First-principles data

EuSb11As12Te35I (Cm) | r²SCAN+rVV10 | bulk modulus 24 GPa
In₃RhO₆ (Ia3̄) | DFT-r2SCAN | bulk modulus 184 GPa
Ta₉S₅ (Aem2) | DFT-r2SCAN | bulk modulus 145 GPa
ScHf₂Ti₆N₉ (R3̄) | DFT-r2SCAN | bulk modulus 273 GPa
niobium nitride (P6̄2m) | DFT-r2SCAN | bulk modulus 300 GPa [experiment: NbN (hexagonal epsilon-NbN, P63/mmc): bulk modulus = 373.3 GPa (ceramic, 300 K, ultrasonic interferometry)]
Mg17OsS18 (Pmmm) | r²SCAN+rVV10 | bulk modulus 85 GPa
TiWO4 (P21/c) | DFT-r2SCAN | bulk modulus 254 GPa
tungsten pentoxide (C2/c) | r²SCAN+U | bulk modulus 153 GPa
InGaN₂ (Pna2₁) | DFT-r2SCAN | bulk modulus 166 GPa
Ba2PaAs3 (C2/m) | r²SCAN+rVV10 | bulk modulus 56 GPa
GaSiHS (Pnma) | DFT-r2SCAN | bulk modulus 28 GPa
NaPt₄Si₃ (P4/mmm) | DFT-r2SCAN | bulk modulus 161 GPa
Mg15TeSe2S12 (Imm2) | DFT-r2SCAN | bulk modulus 74 GPa
cadmium phosphite (R3̄) | DFT-r2SCAN | bulk modulus 67 GPa
KZnP (P6₃/mmc) | r²SCAN+rVV10 | bulk modulus 44 GPa
Pt4Cu3Au12 (P63/m) | DFT-r2SCAN | bulk modulus 173 GPa
Ba₃O₂(SO₄) (Cmc2₁) | DFT-r2SCAN | bulk modulus 37 GPa
tantalum nitride (Pm) | DFT-r2SCAN | bulk modulus 343 GPa [experiment: TaN (phase not stated): bulk modulus = 288 GPa]
ZrNb2S7 (P21/m) | r²SCAN+rVV10 | bulk modulus 45 GPa
KNa₅Ba₃O₆ (P2₁/m) | r²SCAN+rVV10 | bulk modulus 58 GPa
Ca3Pb3Bi6Te16 (R-3m) | r²SCAN+rVV10 | bulk modulus 36 GPa
ScIr2Si2 (I4/mmm) | DFT-r2SCAN | bulk modulus 201 GPa
MoSn₂ (P6₂22) | DFT-r2SCAN | bulk modulus 126 GPa
LiAlSnSiN₄ (Pc) | DFT-r2SCAN | bulk modulus 156 GPa